DFT results

Compound; Symmetry; System; Theory; Remark; Result; experimental value
CaB₂Te₄; I4/m, #87; -; HSE06; -; formation energy from the elements -0.24 eV per atom; -
Li₈Se₃SO₁₆; P2, #3; -; HSE06; -; "density 2.898 g/cm³; mean nearest-neighbour (NN) spacing 1.697 Å; cell parameter a 6.161 Å; cell length b 7.126 Å; c-axis lattice parameter 7.575 Å; β angle of the conventional unit cell 90.86 °"; -
NiBa₂O₂F₂; I4/mmm, #139; -; r²SCAN; -; mean atomic volume 16.6 A^3/atom; -
ordered Y₃Sc₀.₅Al₀.₅N₄; P2/m, #10; -; PET-OMAD-S (machine-learned potential); -; lowest q = 0 optical phonon frequency ν_opt (minus sign if imaginary) -55.42 cm⁻¹; -
Ag3Cu5; Cm; -; HSE06; -; formation energy from the elements 0.09 eV per atom; -
NiPtRhOs; Pmmm, #47; -; r²SCAN; -; first-shell Ni bond distance (max.) 2.684 Å; -
KSiO₂H; Cmcm, #63; -; TASK; doubtful; reciprocal of the direction-averaged inverse hole effective mass 5.694 m₀; -
RuCrV₂N₄; P3m1, #156; uniaxially strained by -3.6% along [11̄00], zero transverse strain; LDA; -; electronic density of states near the Fermi level (within about 0.2 eV) 0.587 states/eV per atom; -
ordered Sn₀.₅Ge₀.₅Bi₂Se₄; -; 2D sheet; PBEsol; doubtful; WF 5.54 eV; -
LaAu2Li2; I4/mmm; -; PBEsol+D3(BJ); -; mean atomic volume 19.4 A^3/atom; -
A15 RhCr₃; Pm3̄n, #223; -1% (001) biaxial strain; SevenNet-l3i5 (machine-learned potential); -; mean atomic volume 12.3 A^3/atom; -
Ga₂IrFeLa; I4̄m2, #119; -; PBEsol; -; magnetic moment per atom 0.37 μB/atom; -
CF₄; Cmc2₁, #36; P = 3 GPa; PET-MAD-S 1.6+D3(BJ) (machine-learned potential); -; mean atomic volume 10.4 A^3/atom; CF4 (C2/c) at ambient pressure: volume 13.32 Å³/atom (diffraction)
RhIrMnV; Pmmm, #47; +1.5% (001) biaxial strain; optB88-vdW; doubtful; magnetic moment per atom 0.39 μB/atom; -
PdNi5; P-62m; -; PBEsol; -; magnetic moment per atom 0.60 μB/atom; -
Hf₆TaZr; Amm2, #38; -; optB86b-vdW; -; mean atomic volume 21.5 A^3/atom; -